Computed values

compound	symmetry	case	functional	remark	result	lab value
InAlSb2	R3m	-	DFT-HSE06	-	calculated smallest direct gap 1.022 eV	-
InGaS2	R3m	-	RS-DDH+SOC	-	calculated smallest direct gap 2.137 eV	-
trigonal arsenic triselenide	P-3m1, #164	(0001) in-plane biaxial strain of +2.4%	B1WC	-	calculated smallest direct gap 1.038 eV	unstrained As2Se3 (phase not stated): smallest direct gap = 2.0 eV (single crystal, 300 K, optical absorption)
Mg2ZnCdSe4	Cm	+3% biaxial strain in the (010) plane	DFT-PBEsol	-	calculated smallest direct gap 1.194 eV	-
wolframite-type indium vanadate	-	at a pressure of 3 GPa	RS-DDH	-	calculated smallest direct gap 3.149 eV	-
SrMg2Bi2	P-3m1	-	PBEsol+D3(BJ)	-	calculated smallest direct gap 0.399 eV	-
rhombohedral BiKSe2	R3m, #160	-	DD-RSH-CAM	-	calculated smallest direct gap 2.152 eV	BiKSe2 (alloy, Fm-3m): band gap = 0.84 eV (diffuse reflectance)
rhombohedral AuNO3	R3c, #161	using the AgNO3 cell parameters	DFT-HSE06	doubtful: a control may not isolate what it is meant to, or may not be quite as described	calculated smallest direct gap 2.151 eV	-
monoclinic Cd3PbS4	Cm, #8	using the PbCd3Se4 cell parameters	DFT-HSE06	-	calculated smallest direct gap 2.339 eV	-
trigonal HfP2O6F2	P-3m1, #164	-	TASK	-	calculated smallest direct gap 6.585 eV	-
tetragonal Si2CGe	P-4m2, #115	-	DFT-HSE06	-	calculated smallest direct gap 0.513 eV	-
half-Heusler titanium cobalt antimonide	F-43m, #216	[110] axis strained uniaxially by -2%	DFT (LDA)	-	calculated smallest direct gap 1.675 eV	-
NaTaN2	R-3m	at 10 GPa	HSE06@PBE	-	calculated smallest direct gap 3.213 eV	-
YInSSe	R3m	-	DFT-PBEsol	-	calculated smallest direct gap 1.713 eV	-
trigonal GaIn2AgF6	P-3m1, #164	-	DFT (LDA)	-	calculated smallest direct gap 2.677 eV	-
tetragonal Au4CsRbP2	I-4m2, #119	-	DFT (LDA)	-	calculated smallest direct gap 0.620 eV	-
rhombohedral IrKS2	R3m, #160	[0001] axis strained uniaxially by -1.5%	SOGGA11-X	-	calculated smallest direct gap 4.518 eV; energy relative to the unstrained cell 1.319 meV/atom; uniaxial stress, positive in tension -1.482 GPa	-
4H-zinc sulfide	-	[11-20] axis strained uniaxially by +1%	HSE12	-	calculated smallest direct gap 3.754 eV	unstrained ZnS (4H, P63mc): band gap = 3.85 eV
tetragonal MgAt2	P4_2/nmc, #137	-	RS-DDH	-	calculated smallest direct gap 3.893 eV	-
ScAlO3	R-3	-	DFT (LDA)	-	calculated smallest direct gap 4.539 eV	-
orthorhombic Sn2Ba	Pnma, #62	-	HISS	doubtful	calculated smallest direct gap 0.746 eV	-
tetragonal magnesium boron nitride	P4/mmm, #123	sheared by +3.6% between the [110] and [001] axes	OFR2	-	calculated smallest direct gap 0.577 eV	-
tetragonal Zn4MgSe5	I-4, #82	-	DFT-HSE06	-	calculated smallest direct gap 2.650 eV	-
B20 RuGe	P213	-3% uniaxial strain along [001], other dimensions held	r2SCAN0	doubtful	calculated smallest direct gap 1.356 eV	unstrained RuGe (B20 cubic, P213): band gap = 0.15 eV (ceramic, electrical resistivity)
rhombohedral Al2Ga2BP5	R3m, #160	(10-10) in-plane biaxial strain of +1%	DFT-r2SCAN	-	calculated smallest direct gap 1.029 eV	-
HfZrO4	P2/c	-	DFT-PBEsol	-	calculated smallest direct gap 4.187 eV	-
trigonal ZrSrSO6	P312, #149	sheared by +1.2% between the [11-20] and [0001] axes	DD-r2SCANH	-	calculated smallest direct gap 5.447 eV	-
orthorhombic Hf4SrBa3O12	Amm2, #38	-	HSE12	-	calculated smallest direct gap 5.904 eV	-
trigonal SnSi5	P3m1, #156	(0001) in-plane biaxial strain of +3%	DFT-HSE06	-	calculated smallest direct gap 0.821 eV; energy relative to the unstrained cell 22.81 meV/atom; mean in-plane stress, positive in tension 5.214 GPa	-
high-temperature tetragonal niobium oxyphosphate	-	-	DD-RSH-CAM	-	calculated smallest direct gap 7.074 eV	-
trigonal yttrium sulfide	P-3m1, #164	-	HSE12	-	calculated smallest direct gap 3.340 eV	Y2S3 (monoclinic, P21/m): band gap = 2.58 eV
rhombohedral BiSc2KO6	R3, #146	at a pressure of 8 GPa	DFT-r2SCAN	-	calculated smallest direct gap 1.922 eV	-